Within r²SCAN, tetragonal MoNi3Cu4 (P-4m2, tetragonal) is found to have a density of states within about 0.2 eV of the Fermi level of 0.741 states/eV per atom, a spin polarisation near the Fermi level of 38.10 % and a largest spin moment on one atom of 0.744 μB. MnAl2TiO6 (R3) was studied in HISS (remark: not the ground state), where its calculated band gap equals 4.27 eV. monoclinic Pb4Zn2Se3Te3 (C2/m, monoclinic) (external pressure of 1.5 GPa) was studied in SevenNet-0 (machine-learned potential), where its volume equals 28.2 Å³ per atom. Within r²SCAN, tetragonal K2Ba2SbBi (P4mm, tetragonal) is found to have an electron effective mass of 0.26 electron masses. Within optB88-vdW, tetragonal Pt2Cu3 (I4/mmm, tetragonal) is found to have a density of states within about 0.2 eV of the Fermi level of 0.516 states/eV per atom. Within HSE06+D3, hexagonal Xe (P63/mmc, hexagonal) is found to have a calculated smallest direct gap of 7.382 eV and an energy relative to the fcc structure of 0.03 meV/atom. As measured, Xe (Fm-3m) has a band gap of 9.3 eV (exciton series limit in absorption and reflection). Within r²SCAN, hexagonal MnNi3 (P63/mmc, hexagonal) (remark: doubtful) is found to have a volume of 11.3 Å³ per atom. Experiment gives MnNi3 (Pm-3m) a volume of 11.60 Å³/atom (diffraction). Hf2PtS6 (R-3) (at 2 GPa) was studied in r²SCAN+D3(BJ), where its lattice constant a equals 6.068 Å, its lattice constant c equals 17.08 Å, its density equals 6.807 g/cm³, its mean distance to the nearest neighbour equals 2.442 Å and its mean distance from the Pt site to its 6 nearest neighbours equals 2.420 Å. Within LDA, cubic BaIn3 (Pm-3m, cubic) is found to have a lowest optical phonon at the zone centre (negative if imaginary) of 38.61 cm⁻¹. Within r²SCAN, trigonal NiAgB2F8 (P-3m1, trigonal) (lattice fixed to that of PdAgB2F8) is found to have a magnetic moment of 0.11 μB per atom. triclinic C30H12O4 (P-1, triclinic) was studied in rVV10, where its lattice constant a equals 8.929 Å, its lattice constant b equals 9.379 Å, its lattice constant c equals 11.89 Å, its density equals 1.658 g/cm³, its mean distance to the nearest neighbour equals 1.222 Å and its shortest distance from C to its first shell of neighbours equals 1.083 Å. Experiment gives it a = 9.009, b = 9.437, c = 12.056 Å (single crystal, 298 K, synchrotron single-crystal X-ray diffraction, on the paper's own axes). Within PBEsol+DMFT, orthorhombic In2CuMnS4 (Amm2, orthorhombic) is found to have a largest lasting moment of a d shell in the paramagnet of 3.890 μB and a largest instantaneous moment of a d shell of 3.958 μB. Within HSE06, SbAgSe2 (R-3m) is found to have a calculated band gap of 0.28 eV. As measured, SbAgSe2 (Fm-3m) has a band gap of 0.58 eV (298 K). orthorhombic Na2FeC5N6H4O3 (Pnnm, orthorhombic) was studied in r²SCAN, where its volume equals 13.4 Å³ per atom. In experiments on it, the volume is 13.42 Å³/atom (11 K, diffraction). cinnabar (HgS) (P3221, trigonal) was studied in DD-r²SCANH, where its calculated band gap equals 2.72 eV. When it is measured, the band gap is 2.0 eV (hexagonal, 300 K). trigonal Mg2Cu (P-3m1, trigonal) (lattice fixed to that of Al2Cu) was studied in r²SCAN, where its density of states within about 0.2 eV of the Fermi level equals 0.293 states/eV per atom.